First-principles data

When Al3BAs4 in P-43m is calculated with GW (G0W0 from PBE), the theoretical direct band gap is 1.685 eV.
When Hf3SnO8 in Pmm2 (-1% uniaxial strain along [100]) is calculated with DFT (PBEsol), the theoretical direct band gap is 2.520 eV.
We ran DFT (LDA) on Zr2TiSiO8 in Cmm2 and found that its theoretical direct band gap is 2.138 eV.
When GaAlSb2 in Pmc2_1 is calculated with rSCAN, the theoretical direct band gap is 0.820 eV.
We ran DFT (PBE) on YInSi2O7 in C2 (-3% axial strain in the [001] direction) and found that its theoretical direct band gap is 3.475 eV.
When Mg4OSe3 in R3m is calculated with hybrid DFT (HSE06), the theoretical direct band gap is 2.333 eV.
When Mo0.5W0.5S2 (alloy, P63/mmc) is measured, the smallest direct gap is 1.86 eV (300 K, A exciton transition energy, exciton binding not added). When MoWS4 in P-6m2 is calculated with r²SCAN+rVV10, the theoretical direct band gap is 1.651 eV.
We ran r²SCAN+rVV10 on YSeH in P-6m2 (-2.4% axial strain in the [11-20] direction) and found that its theoretical direct band gap is 2.224 eV.
Measurements on MgGeN2 (Pna21) find a band gap of 4.28 eV (film, optical transmittance). We ran HSE06@PBE on MgGeN2 (magnesium germanium nitride) in R3m (ε_biax = -0.75% in the (0001) plane) and found that its theoretical direct band gap is 1.567 eV.
We ran DFT (r2SCAN) on GeSiO4 in P2_1 (under an applied pressure of 8 GPa) and found that its theoretical direct band gap is 5.260 eV.
We ran DFT (LDA) on ScInGa2O6 in R3 (ε_biax = +1.5% in the (0001) plane) and found that its theoretical direct band gap is 2.697 eV.
When MgCdZnO3 in P-3m1 (+2% biaxial strain in the (11-20) plane) is calculated with DFT (PBE), the theoretical direct band gap is 0.873 eV.
We ran HSE06@PBE on Ge3Si in R3m and found that its theoretical direct band gap is 0.791 eV.
When smithsonite (ZnCO3) in R-3c is calculated with DFT (r2SCAN), the theoretical direct band gap is 5.264 eV.
We ran DFT (PBEsol) on SrCd2F6 in P-3m1 and found that its theoretical direct band gap is 4.047 eV.
We ran PBE0@PBE on zinc blende germanium carbide (under biaxial strain of +3% in the (001) plane, other dimensions fixed) and found that its theoretical direct band gap is 4.437 eV.